How well do first-principles methods describe KEuPSe4 (Pnma)?

Volume
- calculated, r2SCAN+rVV10: 28.69 Å³/atom
- experiment: 30.28 Å³/atom (170 K, diffraction)